Simulation summary

SbSO [I4/mmm] | DFT (r2SCAN) | V/N: 17 Å³ per atom
BaCu₄P₂ [R3̄m], -3% (0001) biaxial strain, out-of-plane dimension fixed | hybrid DFT (HSE06) | calculated E_gap: 0.0 eV
W₂CoPt [Pmmm], using the W₂IrPt cell parameters | DFT (PBEsol) | total magnetic moment per atom: 0.1 μ_B/atom
InBiSe2 [R3m], +1.5% uniaxial strain along [1-100] | hybrid DFT (HSE06) | electron effective mass m*: 0.23 m_0
In₅GaP₆ [P3m1], +2% (0001) biaxial strain, out-of-plane dimension fixed | DFT (PBEsol) | calculated direct gap Eg,dir: 0.287 eV
Mg2SiO4 [I-42d] | DFT (PBEsol) | V/N: 11 Å³ per atom; vs experiment: Mg2SiO4 (Pnma): volume = 10.37 Å³/atom (diffraction)
MnPb₄ [Fmmm] | DFT (r2SCAN) (remark: not the ground state) | V/N: 30 Å³ per atom
CuBr [P6₃mc], 3 GPa | CHGNet 0.3.0 (machine-learned potential) | V/N: 22 Å³ per atom; vs experiment: CuBr (P63mc) at ambient pressure: volume = 23.77 Å³/atom (diffraction)
Sr₂PtO₄ [Cmmm] | DFT (PBEsol) (remark: without LO-TO splitting) | highest optical phonon frequency at Γ: 525 cm^-1
CaIn2As2 [P63/mmc] | hybrid DFT (HSE06) | calculated E_gap: 0.5 eV
AmOBr, sheet, +1.5% biaxial strain in its plane | TM | largest on-site spin moment: 5.982 μ_B
Mn₂RhSe₄ [C2/m], up-up-down spin configuration | DFT (PBEsol) | average nearest-neighbor distance: 2.457 Å